PBEsol predicts that KNaFeF4 [Amm2] has a mass density of 3.119 g cm⁻³, an average nearest-neighbour interatomic distance of 2.118 Å, a lattice constant a of 5.843 Å, a lattice parameter b of 5.843 Å, a c-axis lattice parameter of 12.10 Å and an average of the 6 shortest interatomic distances from the Fe site of 2.036 Å. PBE gives CrTiCN [Cm] (+2.4% uniaxial strain along [010]) a density of states N(E) averaged over approximately E_F ± 0.4 eV of 0.300 states/eV per atom, a highest spin magnetic moment among all atomic sites of 1.952 Bohr magnetons, an energy relative to the unstrained structure of 7.357 meV/atom and a uniaxial stress (tension positive) of 10.64 GPa. r²SCAN gives PbSiCSn [P3m1] a density of states N(E) averaged over approximately E_F ± 0.2 eV of 0.306 states/eV per atom. BLYP predicts that vacancy-ordered double perovskite Cs2WCl6 [Fm-3m] has a density of states N(E) averaged over approximately E_F ± 0.2 eV of 1.555 states/eV per atom. PBE gives CuZnO2 [Pmc21] a density of states N(E) averaged over approximately E_F ± 0.2 eV of 0.731 states/eV per atom, a spin polarization near E_F of -70.92 % and a highest spin magnetic moment among all atomic sites of 0.565 Bohr magnetons. LAK predicts that TiMo3N2 [Imm2] has a calculated band-gap energy of 0.00 eV. PBEsol predicts that Sr2ZrSnO6 [P4/mmm] has a formation energy of -2.85 eV atom⁻¹. PBE gives HT-LiCoO2 (+1% biaxial strain in the (0001) plane) a lattice strain perpendicular to the (0001) planes of -0.595 %. MACE-MPA-0 (machine-learned potential) gives a freestanding sheet of TaSbBr a lowest optical phonon frequency at Γ (imaginary shown as negative) of 65.78 cm⁻¹. PBEsol predicts that SrAsNO2 [I4/mcm] (on the lattice of SrSbNO2) (remark: doubtful) has a density of states N(E) averaged over approximately E_F ± 0.4 eV of 0.419 states/eV per atom. PBE gives SrB2SnO6 [R-3] (on the lattice of CaB2SnO6) a lowest optical phonon frequency at Γ (imaginary shown as negative) of 118.5 cm⁻¹, a mean electronic dielectric constant ε_∞ of 3.220, an orientationally averaged refractive index in the long-wavelength limit of 1.794 and a linear birefringence (e-ray index minus o-ray index) of -0.137. HSE06@PBE predicts that ordered Hf0.5Zr0.5O2 [Cmmm] has a calculated band-gap energy of 5.71 eV. r2SCAN+rVV10 predicts that CuO [P4/nmm] has a density of states N(E) averaged over approximately E_F ± 0.4 eV of 0.464 states/eV per atom. WC gives Sc3NiSi3 [C2/m] (-4.5% biaxial strain in the (001) plane) a calculated band-gap energy of 0.00 eV. PBE predicts that ordered Hf0.5Ti0.5Ge [R-3m] has a lowest optical phonon frequency at Γ (imaginary shown as negative) of 147.1 cm⁻¹. PBEsol predicts that cementite-type Pd3P (+0.8% uniaxial strain along [010]) has a V/N of 14.3 Å3/atom. Measurements on unstrained Pd3P (Pnma) find a volume of 14.35 Å³/atom (diffraction). r²SCAN gives ZrGeO4 [Pmn21] (+1.5% biaxial strain in the (100) plane) a d_max from Zr to its first coordination shell of 2.174 Å and a lattice strain perpendicular to the (100) planes of -1.043 %. GW (G₀W₀@PBE) predicts that SrO [Fm-3m] (on the lattice of BaO) has a calculated E_g (direct) of 3.650 eV. Experiment gives unstrained SrO (NaCl structure, Fm-3m) a smallest direct gap of 5.79 eV (2 K, at X). PBE predicts that CuCrTiTe4 [Ima2] (remark: doubtful: it includes the strain energy of another functional's geometry) has a formation energy of -0.36 eV atom⁻¹. PET-OMAD-S (machine-learned potential) gives CdZn2O3 [P63mc] a lowest optical phonon frequency at Γ (imaginary shown as negative) of 29.72 cm⁻¹. LAK gives Zr2WVO8 [Cmmm] a density of states N(E) averaged over approximately E_F ± 0.4 eV of 0.221 states/eV per atom, a spin polarization near E_F of 88.33 % and a highest spin magnetic moment among all atomic sites of 2.322 Bohr magnetons. PBEsol gives Pb3CdTe4 [R-3m] a bulk modulus B_0 of 48 GPa. PBEsol gives MoSTe [F-43m] a mass density of 6.508 g cm⁻³, an average nearest-neighbour interatomic distance of 2.505 Å, a lattice constant a of 10.14 Å and an average of the 3 shortest interatomic distances from the Mo site of 2.350 Å. r²SCAN predicts that MgLiSn [F-43m] has a bulk modulus B_0 of 37 GPa. MACE-MPA-0 (machine-learned potential) predicts that ScHg2SbO6 [Fm-3m] has a V/N of 13.3 Å3/atom. vdW-DF gives RuIrO4 [P21/c] a density of states N(E) averaged over approximately E_F ± 0.4 eV of 0.580 states/eV per atom. GW (G₀W₀@PBE) predicts that diamond (C) (+4.5% uniaxial strain along [001], other dimensions held) has a calculated E_g (direct) of 6.859 eV. Experimentally, unstrained C (diamond, Fd-3m) has a smallest direct gap of 7.2 eV (298 K). r²SCAN gives MgCuPCl [Pmm2] (at 1.5 GPa) a density of states N(E) averaged over approximately E_F ± 0.2 eV of 0.227 states/eV per atom and an average Fermi velocity of 4.946 10⁵ m/s. PBEsol predicts that NiIn4 [Ccce] (+2% biaxial strain in the (001) plane) (remark: doubtful: the cell's symmetry or starting geometry may have kept it from a lower structure) has an energy relative to the unstrained structure of 8.462 meV/atom and a mean biaxial stress (tension positive) of 2.195 GPa. PBE gives InGaAlN3 [Cm] (+1.2% biaxial strain in the (010) plane) a lattice constant a of 12.38 Å, a lattice parameter b of 3.269 Å, a c-axis lattice parameter of 7.949 Å, a mass density of 5.425 g cm⁻³, an average nearest-neighbour interatomic distance of 1.969 Å and a minimum first-shell coordination distance d_min of Al of 1.871 Å. PBEsol predicts that rock-salt GaP [Fm-3m] has a bulk modulus B_0 of 100 GPa. When GaP (zincblende, F-43m) is measured, the bulk modulus is 88.7 GPa. PBEsol predicts that wurtzite InP [P63mc] has a V/N of 25.3 Å3/atom. Experiment gives InP (F-43m) a volume of 25.27 Å³/atom (diffraction).